Computed values

## CuF3 [C2/m], -0.8% biaxial strain in the (001) plane
r2SCAN+D3(BJ) results
net magnetic moment: 0.5 μB/atom

## Li2YScSeS3 [Pm]
GGA-PBEsol results
hole mass (harmonic mean over directions): 0.705 m_e
shear modulus (Hill average): 33.49 GPa
Young's modulus (Hill average): 83.03 GPa
highest zone-centre vibration of the computed cell: 332.4 cm⁻¹
energy of mixing from Li2YScSe4 and Li2YScS4 in the P2/m structure: 1.471 meV/atom
Poisson's ratio (Hill average): 0.239

## CdScZnZr [I4/mmm, #139], constrained to the YZrZnCd lattice
HSE results
theoretical band gap: 0.0 eV

## V4TiO8 [C2/m]
MACE-MPA-0 (machine-learned potential) results
remark: not the ground state
volume: 11 Å³/atom

## ordered SnSe1.75S0.25 [R3m, #160]
GGA-PBEsol results
theoretical band gap: 0.2 eV

## Ca4YScSe6 [C2/m]
HSEsol results
volume: 24 Å³/atom

## MgZn2Zr [P4/mmm, #123]
vdW-DF-cx results
remark: doubtful: it includes the strain energy of another functional's geometry
formation energy: -0.2 eV/atom

## F3Na3O3Te [R3, #146]
optB88-vdW results
theoretical smallest direct gap: 2.779 eV

## MgAl2Se4 [I-42m], +3% biaxial strain in the (001) plane
r2SCAN+D3(BJ) results
lowest optical phonon at the zone centre (negative if imaginary): 97.14 cm⁻¹
mean electronic relative permittivity: 5.028
long-wavelength refractive index (mean over directions): 2.242
birefringence (extraordinary less ordinary index): -0.086

## BaSrCdP2 [Cmc21]
r²SCAN results
remark: without LO-TO splitting
highest zone-center phonon frequency: 260 cm-1

## CdHgMgTe3 [Imm2, #44]
PET-MAD-S 1.6 (machine-learned potential) results
volume: 35 Å³/atom

## CrFeCoGaC [Pmmm]
HSE results
net magnetic moment: 1.3 μB/atom

## BaCdLa2 [P4mm, #99]
PET-MAD-S 1.6 (machine-learned potential) results
lowest optical phonon at the zone centre (negative if imaginary): 53.96 cm⁻¹

## CsSbSe2 [R3m, #160]
PET-OMat-S (machine-learned potential) results
formation energy: -0.7 eV/atom

## scheelite-type CaMoO4
r²SCAN results
highest zone-centre vibration of the computed cell: 894.8 cm⁻¹

## Cu3Ni2 [C2/m, #12]
r2SCAN+rVV10 results
volume: 11 Å³/atom

## Mo4Rh [R-3m]
GGA-PBEsol results
resistivity times mean free path, ρλ (along c): 6.647 10⁻¹⁶ Ω m²
Poisson's ratio (Hill average): 0.338
longitudinal speed of sound in a polycrystal: 6.135 km/s
transverse speed of sound in a polycrystal: 3.035 km/s
elastic Debye temperature: 410.6 K

## AgAlBaMg2 [I4mm, #107]
r²SCAN results
density of states within about 0.2 eV of the Fermi level: 0.649 states/eV per atom
Drude plasma energy (mean over directions): 3.776 eV
Drude plasma energy (in the basal plane): 3.352 eV
Drude plasma energy (along c): 4.504 eV
resistivity times mean free path, ρλ (mean over directions): 20.90 10⁻¹⁶ Ω m²
resistivity times mean free path, ρλ (in the basal plane): 22.74 10⁻¹⁶ Ω m²

## La6AsPSe4 [C2/m]
GGA-PBEsol results
formation energy: -1.9 eV/atom

## Ag3AuIn2 [Amm2, #38]
r2SCAN+SOC results
density of states within about 0.2 eV of the Fermi level: 0.282 states/eV per atom

## ordered Ti2In0.5Ga0.5 [C2/m, #12]
HSE results
volume: 17 Å³/atom

## Br3CsPd [C2/m, #12]
GGA-PBEsol results
remark: doubtful
mean electron effective mass: 2.37 m_e

## GeTaW [P4/nmm, #129], constrained to the TaVGe lattice
r²SCAN results
mean distance to the nearest neighbour: 2.567 Å
mean distance from the W site to its 8 nearest neighbours: 2.605 Å

## Mg8OTe7 [P3m1, #156]
r²SCAN results
volume: 30 Å³/atom

## HfRh4Zn2Ga [P4/mmm]
HSE results
density of states within about 0.2 eV of the Fermi level: 0.143 states/eV per atom
shear modulus (Hill average): 92.97 GPa
Young's modulus (Hill average): 241.6 GPa
elastic constant C11: 325.2 GPa
elastic constant C12: 117.8 GPa
elastic constant C13: 152.3 GPa

## InLu3S [Pm-3m, #221]
MS-PBEl results
density of states within about 0.2 eV of the Fermi level: 0.452 states/eV per atom

## FH2MgRb [P4/mmm, #123]
r2SCAN+D3(BJ) results
mean electron effective mass: 0.42 m_e

## AsIn [P42/mnm, #136]
r²SCAN results
shear modulus (Hill average): 10.43 GPa
Young's modulus (Hill average): 29.37 GPa
elastic constant C11: 57.58 GPa
elastic constant C12: 56.74 GPa
elastic constant C13: 36.43 GPa
experiment: AsIn (F-43m): shear modulus 29.5 GPa (isotropic average of measured elastic constants), Young's modulus 74 GPa

## O6Ti2Zr [Cm, #8], 5 GPa
r²SCAN results
lowest optical phonon at the zone centre (negative if imaginary): 115.0 cm⁻¹
mean electronic relative permittivity: 5.403
long-wavelength refractive index (mean over directions): 2.324

## Al2InN3 [P3m1, #156], 3 GPa
r²SCAN results
remark: without LO-TO splitting
highest zone-center phonon frequency: 820 cm-1

## ZrGaCd2 [I4/mmm], on the lattice of ZrGaTl2
GGA-PBEsol results
density of states within about 0.2 eV of the Fermi level: 0.856 states/eV per atom
mean Fermi velocity: 4.092 10⁵ m/s

## MoS4Sn [R3m, #160]
LDA results
volume: 19 Å³/atom